crystal, symmetry, case, method, remark, result, observed
InCu3O2, R-3m, +0.8% biaxial strain in the (0001) plane, PET-OMAD-S (machine-learned potential), -, energy relative to the unstrained structure 0.336 meV atom⁻¹; average in-plane stress (tensile positive) 0.429 GPa, -
ZrSnTe4, -, 2D slab, MACE-MPA-0 (machine-learned potential), without LO-TO splitting, ω_max(Γ) 169 1/cm, -
rock-salt HfN, Fm-3m, -, PBEsol, -, bulk modulus K 294 GPa, bulk modulus 306 GPa (rock salt)
YAlN2, R-3m, -, PBE, -, computed E_gap 0.72 eV, -
Ag5CuIn2, Pmm2, +3% uniaxial strain along [010], PET-OMAD-S (machine-learned potential), -, cell volume per atom 17.1 Å³/atom, -
TiCoCuAl, Pmmm, -, MACE-MPA-0 (machine-learned potential), -, cell volume per atom 13.0 Å³/atom, -
Sn2CO2, I-4m2, -, MACE-MPA-0+D3(BJ) (machine-learned potential), without LO-TO splitting, ω_max(Γ) 573 1/cm, -
LuZr, Cm, -0.8% uniaxial strain along [010], PBEsol, -, density of states N(E) averaged over approximately E_F ± 0.2 eV 1.213 states/eV per atom; energy relative to the unstrained structure 0.611 meV atom⁻¹; uniaxial normal stress (compression negative) -0.920 GPa, -
ReRu, R-3m, -, r2SCAN, doubtful: it includes the strain energy of another functional's geometry, total-energy difference E − E_P3m1 120.6 meV atom⁻¹, -
Sr2CaMoO6, Fm-3m, at 4.5 GPa, r2SCAN, -, computed minimum direct band gap 2.570 eV, "Sr2CaMoO6 (P21/c) at ambient pressure: band gap 2.7 eV (powder, diffuse reflectance)"
Be, P6_3/mmc, at 16 GPa, LDA, -, ρλ along the c-axis 24.45 10⁻¹⁶ Ω m², -
RuCu4Al10, R-3m, -, PBEsol, -, computed E_gap 0.00 eV, -
ScInSnSiO7, P1, -, MACE-MPA-0 (machine-learned potential), -, lowest ω_opt(Γ) (< 0 if imaginary) 81.30 1/cm, -
LiGaS2, R3m, -, PBE, -, second-order elastic constant C44 7.00 GPa; G_H 14.63 GPa; polycrystalline Young's modulus (Hill) 40.30 GPa; VRH Poisson's ratio 0.377; longitudinal acoustic velocity (polycrystalline average) 4.833 km/s; v_t (polycrystal) 2.147 km/s, -
TiNbN2, P-6m2, -, PBEsol, without LO-TO splitting, ω_max(Γ) 635 1/cm, -
ScTaO4, Pc, -, vdW-DF-C09, doubtful, directionally averaged hole effective mass (harmonic mean) 4.308 m_0, -